α-MoB2 [P6/mmm]; PET-MAD-S 1.6 (machine-learned potential); elastic constant C44 144.3 GPa; ν (Hill average) 0.233; isotropic aggregate VP 7.415 km/s; transverse elastic wave velocity in the polycrystal 4.377 km/s; Debye temperature derived from elastic moduli 700.4 K; vs experiment: MoB2 (phase not stated): Debye temperature 534 K (calorimetric, low-temperature heat capacity)
rock-salt magnesium oxide; DFT-PBEsol; elastic constant C44 144.2 GPa; ν (Hill average) 0.186; isotropic aggregate VP 9.528 km/s; transverse elastic wave velocity in the polycrystal 5.915 km/s; Debye temperature derived from elastic moduli 920.9 K; vs experiment: C44 148 GPa (single crystal, 298 K, adiabatic), Poisson's ratio 0.18 (295 K, Voigt-Reuss-Hill average of measured elastic constants), longitudinal speed of sound 9.32 km/s (293 K), transverse speed of sound 5.76 km/s (293 K), Debye temperature 946 K (limit as T approaches 0 K)
cubic ScNi [Pm-3m, cubic], at a pressure of 8 GPa; DFT-PBEsol; elastic constant C44 61.96 GPa; ν (Hill average) 0.331; isotropic aggregate VP 6.153 km/s; transverse elastic wave velocity in the polycrystal 3.090 km/s; Debye temperature derived from elastic moduli 424.4 K
hexagonal lithium antimonide [P63/mmc, hexagonal]; PET-OMAD-S (machine-learned potential); elastic constant C44 14.16 GPa; ω_max(Γ) of the simulation cell 423.7 1/cm; ν (Hill average) 0.182; isotropic aggregate VP 4.395 km/s; transverse elastic wave velocity in the polycrystal 2.740 km/s; Debye temperature derived from elastic moduli 335.5 K